Within HSE06, CaLaGdCu6 (P6/mmm) (remark: doubtful: it includes the strain energy of another functional's geometry) is found to have a ΔHf of -0.1 eV per atom.
Within HSE06, HfTa2Se4 (C2/m) (remark: doubtful: it includes the strain energy of another functional's geometry) is found to have a ΔHf of -1.0 eV per atom.
Within HSE06, Zn3Mn3Se2Te4 (P3m1) (remark: doubtful: the run may have ended in a false, metastable or unconverged electronic or spin state) is found to have a magnetization M of 1.2 μB/atom.
In the lab, SrCl2 (Fm-3m) shows a band gap of 7.5 eV. Within rev-vdW-DF2, strontium chloride (P6_3/mmc) is found to have a calculated bandgap of 3.6 eV.
Ti4NbMo3Fe4 (P2/m) (at 4 GPa) was studied in r²SCAN, where its N(E) within ~0.4 eV of EF equals 0.945 states/eV per atom.
In experiments on SiO2 (P42/mnm), the optical gap is 8.75 eV (single crystal, 290 K, optical absorption threshold). Within HSE06, silica (Fd-3m) is found to have a calculated minimum direct band gap of 7.198 eV.
Within LDA, CdSnSb2 (Pmn2_1) (remark: doubtful: it includes the strain energy of another functional's geometry) is found to have an energy relative to the I-42d ordering of 34.42 meV per atom.
Within WC, Cd2Zn4S3Se3 (P3m1) is found to have a calculated minimum direct band gap of 0.569 eV.
Within HISS, Sc5RuPd4 (P4/mmm) is found to have a N(E) within ~0.2 eV of EF of 0.406 states/eV per atom.
Within r2SCAN+rVV10, scandium monosulfide (P6_3/mmc) is found to have a bulk modulus of 108 GPa.
Within PET-OMat-S (machine-learned potential), Sr3Al2In4 (C2/m) is found to have a cell volume per atom of 30 A^3/atom.
Pb3ZnSeTe3 (P3m1) was studied in MS2, where its ΔHf equals -0.2 eV per atom.
NbMoInC (P-3m1) was studied in MS0, where its cell volume per atom equals 15 A^3/atom.
Within DD-r2SCANH, K5BiO5 (C2/m) is found to have a calculated bandgap of 3.2 eV.
Within r2SCAN+D3(BJ), SnGe2SSe5 (Cm) (biaxial ε∥ = +1.6%, (001) plane) is found to have an E_strained − E_unstrained of 5.618 meV per atom and a mean in-plane normal stress in the tension-positive convention of 2.367 GPa.
Ba2FeCu3Ga10 (Cm) (at 2.5 GPa) was studied in LDA, where its calculated bandgap equals 0.0 eV.